First-principles data

crystal & space group & case & method & remark & result & experiment \\
\hline
monoclinic GaNaAs & C2/m, monoclinic & under biaxial strain of -2% in the (001) plane & HSE & - & volume 22.9 Å³/atom & - \\
tetragonal Na$_2$KAsO$_4$ & I-42m, tetragonal & - & PET-OMAD-S (machine-learned potential) & - & bulk modulus 41 GPa & - \\
Ga4N2AsSb & Pmm2 & - & GGA-PBEsol & - & formation energy -0.03 eV/atom & - \\
Co2Ni3Ag & P4/mmm & -1.5% biaxial strain in the (001) plane & EAM (force field) & without LO-TO splitting & highest zone-center phonon frequency 299 cm-1 & - \\
rhombohedral Sn$_3$SbO$_4$F$_3$ & R3, rhombohedral & - & GGA-PBEsol & - & mean electron effective mass 1.59 m_e & - \\
tetragonal CrVMoTaC$_2$ & P4mm, tetragonal & uniaxially strained by -2% along [110] & r²SCAN & - & density of states within about 0.2 eV of the Fermi level 0.510 states/eV per atom; energy relative to the unstrained cell 8.729 meV/atom; uniaxial stress, positive in tension -12.14 GPa & - \\
orthorhombic magnesium orthosilicate & Cmc2$_1$, orthorhombic & - & rigid-ion Morse (force field) & - & volume 9.1 Å³/atom & Mg2SiO4 (Pnma): volume 10.34 Å³/atom (296 K, diffraction) \\
tetragonal RuCuSrGe$_2$ & I-4m2, tetragonal & - & HISS & without LO-TO splitting & highest zone-center phonon frequency 244 cm-1 & - \\